Vashishta (force field) run on zinc-blende InP (F-43m), +1.2% shear strain between [110] and [001] finished: total energy per atom referenced to zero strain = 0.421 meV atom⁻¹, shear stress τ = 0.443 GPa
r2SCAN meta-GGA run on Ta2NbV3N6 (P-6), +1% biaxial strain in the (0001) plane finished: total energy per atom referenced to zero strain = 4.213 meV atom⁻¹, average in-plane normal stress (+ tensile, − compressive) = 6.717 GPa
DFT (PBE) run on HfWTa2Si4 (Pm) finished: formation energy per atom = -0.38 eV per atom
DFT (PBE) run on AuCl (aurous chloride), isolated sheet, lattice parameters set to AuBr values finished: theoretical smallest direct gap = 2.250 eV
DFT (PBEsol) run on CNbSSc (R3m), -2.4% axial strain in the [0001] direction finished: theoretical E_gap = 0.00 eV
DFT (PBE) run on As2GaIn2Sb (P-3m1) finished: N(E) within ~0.2 eV of EF = 0.502 states/eV per atom, Voigt–Reuss–Hill shear modulus = 18.76 GPa, VRH Young's modulus = 50.71 GPa, stiffness matrix element C11 = 79.94 GPa, stiffness matrix element C12 = 45.02 GPa, stiffness matrix element C13 = 46.17 GPa
EAM (force field) run on MoTa (Cmmm), biaxially strained by +0.75% in the (100) plane (remark: without LO-TO splitting) finished: highest Γ-point phonon frequency = 220 cm⁻¹
SevenNet-0 (machine-learned potential) run on SnGeO4 (Cmmm), +0.75% shear strain between [010] and [001] finished: frequency of the lowest Γ-point optical mode (negative values denote imaginary frequencies) = 133.6 cm⁻¹
DFT (PBE) run on Au (gold) (Cmcm) finished: average volume per atom = 18.0 Å³ per atom; vs experiment: Au (Fm-3m): volume = 16.96 Å³/atom (diffraction)
PET-OMAD-S (machine-learned potential) run on As3Ge5 (P4/mmm), 42% unlike-species pairs, P4/mmm ordering finished: average volume per atom = 19.1 Å³ per atom
DFT (PBE) run on AsFe6Sn (P-6m2) finished: average volume per atom = 13.3 Å³ per atom
r2SCAN meta-GGA run on C2PbSi (P63mc) finished: average volume per atom = 14.3 Å³ per atom